Simulation summary

## scheelite-type UGeO4, neutral Ge(U), 24 atoms per supercell
DFT-PBEsol results
net μ_spin per cell: 4 Bohr magnetons
maximum local spin moment: 1.537 Bohr magnetons

## scandium tungsten bismuth oxide (Sc2WBiO8) in Cmmm, no. 65
MACE-MPA-0 (machine-learned potential) results
Voigt–Reuss–Hill shear modulus: 70.68 GPa
E_VRH: 183.3 GPa
polycrystalline Poisson's ratio ν (Hill average): 0.297
longitudinal sound velocity v_l (polycrystalline): 6.161 km/s
polycrystalline transverse sound velocity: 3.312 km/s
Θ_D (elastic): 466.8 K

## Co-Ni-Pd compound Co2Ni3Pd3 in P2/m, no. 10
DFT-PBEsol results
magnetic moment: 0.83 μB/atom

## cesium manganese tin telluride (Cs2MnSnTe4) in Fddd, no. 70, (001)-oriented surface, 12.7 Å slab
DFT-PBEsol results
valence band maximum below the vacuum level: 4.14 eV

## TiSi4TaC6 in P3m1, no. 156, neutral Va(C) (site 6 of 6), 48 atoms per supercell
optB88-vdW results
electronic DOS in a window of about ±0.4 eV centered on the Fermi energy: 0.180 states/eV per atom

## Y6Sb2As3Te in P-1, Mn substituting for Sb, 1 in 6
DFT-PBEsol results
remark: doubtful: the result may have an error that comes from the set-up or the analysis
mean dopant-site bond length (CN = 6): 2.961 angstrom

## Mg3AuAg2 in P4/mmm, (101) surface, 9.3 Å film
mBEEF results
electronic DOS in a window of about ±0.2 eV centered on the Fermi energy: 0.353 states/eV per atom

## α-cadmium diphosphide, Te(P) (site 2 of 2), site fraction 1/16
r2SCAN+SOC results
remark: doubtful: the k-points may have missed a band edge, or a crossing of bands
calculated largest gap near E_F: 1.088 eV
calculated gap between the highest occupied and lowest unoccupied levels: 0.000 eV
experiment: undoped CdP2 (P43212): band gap 2.06 eV (single crystal, 300 K)